* O3-NaScO₂: PBEsol calculated smallest direct gap 4.674 eV
* MgMoO4 (I41/amd): PET-OMat-S (machine-learned potential) mean atomic volume 12.9 Å^3/atom; vs measured: MgMoO4 (C2/m): volume 13.23 Å³/atom (293 K, diffraction)
* Zr₂S (P6₃/mmc): HSE12 mean atomic volume 20.1 Å^3/atom
* Rb2NaNbO4 (I-42m): PBEsol E_f -2.13 eV atom⁻¹
* CuAgB₂S₂Se₂ (C2): r2SCAN mean electronic dielectric constant ε∞ 8.058, orientationally averaged refractive index in the long-wavelength limit 2.839
* MgAg₂Cu (I4/mmm): HSE06 near-Fermi-level density of states (DOS, window half-width ≈ 0.2 eV) 0.247 states/eV per atom, avg. Fermi velocity vF 14.69 10⁵ m/s, Hill-averaged shear modulus GH 27.91 GPa, VRH Young's modulus 75.17 GPa, second-order elastic constant C11 101.5 GPa, second-order elastic constant C12 71.34 GPa
* MnPtBr₆ (R3̄): HISS second-order elastic constant C44 19.50 GPa, highest Γ-point phonon frequency of the simulation cell 243.3 cm-1, maximum site-projected spin moment 4.704 Bohr magnetons, ν (Hill average) 0.269, polycrystalline P-wave velocity 3.054 km/s, transverse acoustic velocity vT in polycrystalline form 1.716 km/s
* ordered Zn₀.₅Cd₀.₅S₀.₂₅Se₀.₅Te₀.₂₅ (Cm): LDA (remark: doubtful: it includes the strain energy of another functional's geometry) E_f -0.54 eV atom⁻¹